LaMnSi2 (lanthanum manganese silicide) [#63] | HSE06 (remark: doubtful) | volume: 20.1 Å³ per atom [measured: volume 18.86 Å³/atom (293 K, diffraction)]
CaF2 [Fm-3m], -3% biaxial strain in the (110) plane | HSE03 | calculated smallest direct gap: 9.415 eV | hole mass (harmonic mean over directions): 1.840 m_e [measured: unstrained CaF2 (Fm-3m): smallest direct gap 12.1 eV (far-UV reflectance)]
HfNbCoSi2 (hafnium niobium cobalt silicide) [#12], (010) in-plane biaxial strain of -1.5% | r²SCAN | longest distance from Si to its first shell of neighbours: 2.815 Å | strain normal to the (010) plane: 1.428 %
YSb2O4Cl [#123] | GGA-PBEsol | elastic constant C33: 103.6 GPa | elastic constant C44: 27.88 GPa | Poisson's ratio (Hill average): 0.270 | longitudinal speed of sound in a polycrystal: 5.028 km/s | transverse speed of sound in a polycrystal: 2.822 km/s | elastic Debye temperature: 377.6 K
MnNi3 [P63/mmc] | GGA-PBEsol (remark: doubtful) | density of states within about 0.2 eV of the Fermi level: 1.312 states/eV per atom | largest spin moment on one atom: 2.913 μB [measured: MnNi3 (Cu3Au type, ordered, Pm-3m): ordered moment 3.18 μB (for Mn, 298 K, neutron diffraction)]
Ga2Ge3S3Te3 [#160] | r²SCAN+rVV10 | density: 5.414 g/cm³ | mean distance to the nearest neighbour: 2.611 Å | lattice constant a: 3.866 Å | lattice constant c: 59.45 Å | mean distance from the Ga site to its first shell of neighbours: 2.686 Å
MgSn2Se3 (magnesium tin selenide) [#71] | PET-OMat-S (machine-learned potential) | lowest optical phonon at the zone centre (negative if imaginary): -33.21 cm⁻¹
Bi2SiN2O2 [#164] | GGA-PBEsol (remark: doubtful) | static permittivity: 30.3
Si2CN4 [#41], +1% axial strain in the [010] direction | r²SCAN+rVV10 (remark: doubtful) | hole mass (harmonic mean over directions): 2.316 m_e
intermetallic Ni3Cu5 [#99] | BLYP | density of states within about 0.2 eV of the Fermi level: 0.892 states/eV per atom
Na2AlScTe4 [P2/m] | r²SCAN (remark: doubtful: the gap is so narrow that the bands may be inverted) | mean electron mass: 0.35 electron masses
Pb2MgZnSe4 (lead magnesium zinc selenide) [#6] | HSE06 | energy of formation: -0.77 eV per atom